Simulation summary

According to Boltzmann equation in r²SCAN+rVV10, Mg3ZnTe4 [P-43m, no. 215] has an off-diagonal share of the lattice thermal conductivity at 300 K from r2SCAN Boltzmann transport of 1.00 %, a ratio of maximum to minimum directional lattice thermal conductivity at 300 K from the Boltzmann transport equation with the r2SCAN functional of 1.00, a lowest principal lattice thermal conductivity at 300 K from the phonon Boltzmann equation with r2SCAN force constants of 11.02 W/mK, a mean fractional phonon linewidth at T = 300 K from r²SCAN Boltzmann transport calculations of 1.00 % and an average lattice thermal conductivity at 300 K (r2SCAN+rVV10) of 11.02 W/mK.
At the Boltzmann equation in r²SCAN level, BaSiTeO6 [P312, no. 149] shows an off-diagonal share of the lattice thermal conductivity at 300 K from r2SCAN Boltzmann transport of 1.90 %, a ratio of maximum to minimum directional lattice thermal conductivity at 300 K from the Boltzmann transport equation with the r2SCAN functional of 2.12, a lowest principal lattice thermal conductivity at 300 K from the phonon Boltzmann equation with r2SCAN force constants of 4.97 W/mK, a mean fractional phonon linewidth at T = 300 K from r²SCAN Boltzmann transport calculations of 1.02 %, a mean κ_lat at T = 300 K obtained by solving the phonon Boltzmann equation with r2SCAN force constants of 8.68 W/mK and a r2SCAN orientationally averaged lattice thermal conductivity κ_lat for 20 nm grains at 300 K of 3.73 W/mK.
At the Boltzmann equation in r²SCAN level, ScGaO3 [P63cm] shows an off-diagonal share of the lattice thermal conductivity at 300 K from r2SCAN Boltzmann transport of 6.24 %, a ratio of maximum to minimum directional lattice thermal conductivity at 300 K from the Boltzmann transport equation with the r2SCAN functional of 1.04, a lowest principal lattice thermal conductivity at 300 K from the phonon Boltzmann equation with r2SCAN force constants of 12.85 W/mK, a r2SCAN average phonon linewidth-to-frequency ratio at 300 K of 1.7 % and a mean κ_lat at T = 300 K obtained by solving the phonon Boltzmann equation with r2SCAN force constants of 13.03 W/mK.
In the lab, LiAlO2 (P41212) shows a thermal conductivity of 13.5 W/(m K) (300 K, experimental value quoted from Ortiz et al.). At the Boltzmann equation in r²SCAN level, α-LiAlO2 [R-3m, no. 166] shows an off-diagonal share of the lattice thermal conductivity at 300 K from r2SCAN Boltzmann transport of 1.68 %, a ratio of maximum to minimum directional lattice thermal conductivity at 300 K from the Boltzmann transport equation with the r2SCAN functional of 2.80, a κ_lat along the lowest-conductivity axis (T = 300 K, r²SCAN) of 10.9 W/mK, a mean fractional phonon linewidth at T = 300 K from r²SCAN Boltzmann transport calculations of 1.41 % and a mean κ_lat at T = 300 K obtained by solving the phonon Boltzmann equation with r2SCAN force constants of 23.90 W/mK.
At the Boltzmann equation in r²SCAN level, In3AlP4 [P-43m, no. 215] shows an off-diagonal share of the lattice thermal conductivity at 300 K from r2SCAN Boltzmann transport of 0.44 %, a ratio of maximum to minimum directional lattice thermal conductivity at 300 K from the Boltzmann transport equation with the r2SCAN functional of 1.00, a lowest principal lattice thermal conductivity at 300 K from the phonon Boltzmann equation with r2SCAN force constants of 37.94 W/mK, a mean fractional phonon linewidth at T = 300 K from r²SCAN Boltzmann transport calculations of 0.53 % and a mean κ_lat at T = 300 K obtained by solving the phonon Boltzmann equation with r2SCAN force constants of 37.94 W/mK.
According to Boltzmann equation in r²SCAN, Zr3WN6 [Cmc21, no. 36] has an off-diagonal share of the lattice thermal conductivity at 300 K from r2SCAN Boltzmann transport of 6.00 %, a ratio of maximum to minimum directional lattice thermal conductivity at 300 K from the Boltzmann transport equation with the r2SCAN functional of 1.67, a lowest principal lattice thermal conductivity at 300 K from the phonon Boltzmann equation with r2SCAN force constants of 4.63 W/mK, a mean fractional phonon linewidth at T = 300 K from r²SCAN Boltzmann transport calculations of 1.70 % and a κ_l,avg at T = 300 K (r²SCAN) of 6.48 W/mK.
At the Boltzmann equation in r²SCAN+rVV10 level, CuGa2AsS2 [I-4m2] shows an off-diagonal share of the lattice thermal conductivity at 300 K from r2SCAN Boltzmann transport of 1.00 %, a ratio of maximum to minimum directional lattice thermal conductivity at 300 K from the Boltzmann transport equation with the r2SCAN functional of 1.50, a lowest principal lattice thermal conductivity at 300 K from the phonon Boltzmann equation with r2SCAN force constants of 8.64 W/mK, a mean fractional phonon linewidth at T = 300 K from r²SCAN Boltzmann transport calculations of 1.56 % and an average lattice thermal conductivity at 300 K (r2SCAN+rVV10) of 11.5 W/mK.
At the Boltzmann equation in r²SCAN level, Lu2Sn2O7 [Fd-3m, no. 227] shows an off-diagonal share of the lattice thermal conductivity at 300 K from r2SCAN Boltzmann transport of 25.83 %, a ratio of maximum to minimum directional lattice thermal conductivity at 300 K from the Boltzmann transport equation with the r2SCAN functional of 1.00, a κ_lat along the lowest-conductivity axis (T = 300 K, r²SCAN) of 2.27 W/mK, a mean fractional phonon linewidth at T = 300 K from r²SCAN Boltzmann transport calculations of 5.19 % and a mean κ_lat at T = 300 K obtained by solving the phonon Boltzmann equation with r2SCAN force constants of 2.27 W/mK.
According to Boltzmann equation in r²SCAN+rVV10, ZnBeTe2 [P-4m2, no. 115] has an off-diagonal share of the lattice thermal conductivity at 300 K from r2SCAN Boltzmann transport of 0.19 %, a ratio of the largest to the smallest principal lattice thermal conductivity at 300 K in r2SCAN with van der Waals interactions of 1.2, a vdW-corrected r2SCAN phonon thermal conductivity κ_ph in the direction of poorest heat conduction at 300 K of 18.86 W/mK, a r2SCAN+vdW average phonon linewidth-to-frequency ratio at 300 K of 0.5 % and a mean κ_lat at T = 300 K obtained by solving the phonon Boltzmann equation with r2SCAN force constants of 21.38 W/mK.
At the Boltzmann equation in r²SCAN level, Zn2SiO4 phase III shows an off-diagonal share of the lattice thermal conductivity at 300 K from r2SCAN Boltzmann transport of 1.90 %, a ratio of maximum to minimum directional lattice thermal conductivity at 300 K from the Boltzmann transport equation with the r2SCAN functional of 1.45, a κ_lat along the lowest-conductivity axis (T = 300 K, r²SCAN) of 8.80 W/mK, a mean fractional phonon linewidth at T = 300 K from r²SCAN Boltzmann transport calculations of 1.25 % and a mean κ_lat at T = 300 K obtained by solving the phonon Boltzmann equation with r2SCAN force constants of 11.43 W/mK.
At the Boltzmann equation in r²SCAN level, orthorhombic HoFeO3 shows an off-diagonal share of the lattice thermal conductivity at 300 K from r2SCAN Boltzmann transport of 10.58 % and a mean fractional phonon linewidth at T = 300 K from r²SCAN Boltzmann transport calculations of 2.81 %.
According to Boltzmann equation in r²SCAN, In2SnTe [I-42d, no. 122] has an off-diagonal share of the lattice thermal conductivity at 300 K from r2SCAN Boltzmann transport of 2.15 % and a mean fractional phonon linewidth at T = 300 K from r²SCAN Boltzmann transport calculations of 1.88 %.
According to Boltzmann equation in r²SCAN+rVV10, NdPdBr [P-3m1, no. 164] has an off-diagonal share of the lattice thermal conductivity at 300 K from r2SCAN Boltzmann transport of 8.00 %, a ratio of the largest to the smallest principal lattice thermal conductivity at 300 K in r2SCAN with van der Waals interactions of 3.43, a lowest principal lattice thermal conductivity at 300 K from the phonon Boltzmann equation with r2SCAN force constants of 0.56 W/mK, a r2SCAN+vdW average phonon linewidth-to-frequency ratio at 300 K of 3.0 % and a mean κ_lat at T = 300 K obtained by solving the phonon Boltzmann equation with r2SCAN force constants of 1.46 W/mK.
According to Boltzmann equation in r²SCAN+rVV10, CuCd2GaTe4 [I-42m, no. 121] has an off-diagonal share of the lattice thermal conductivity at 300 K from r2SCAN Boltzmann transport of 2.36 %, a ratio of maximum to minimum directional lattice thermal conductivity at 300 K from the Boltzmann transport equation with the r2SCAN functional of 1.19, a lowest principal lattice thermal conductivity at 300 K from the phonon Boltzmann equation with r2SCAN force constants of 3.80 W/mK, a r2SCAN+vdW average phonon linewidth-to-frequency ratio at 300 K of 1.8 % and a mean κ_lat at T = 300 K obtained by solving the phonon Boltzmann equation with r2SCAN force constants of 4.29 W/mK.
According to Boltzmann equation in r²SCAN, In2TiO5 [Pnma] has an off-diagonal share of the lattice thermal conductivity at 300 K from r2SCAN Boltzmann transport of 15.09 %, a mean fractional phonon linewidth at T = 300 K from r²SCAN Boltzmann transport calculations of 3.47 %, a mean κ_lat at T = 300 K obtained by solving the phonon Boltzmann equation with r2SCAN force constants of 5.25 W/mK and a r2SCAN orientationally averaged lattice thermal conductivity κ_lat for 20 nm grains at 300 K of 2.45 W/mK.
According to Boltzmann equation in r²SCAN, CaGeO3 [I41/a] has an off-diagonal share of the lattice thermal conductivity at 300 K from r2SCAN Boltzmann transport of 17.42 % and a mean fractional phonon linewidth at T = 300 K from r²SCAN Boltzmann transport calculations of 1.42 %.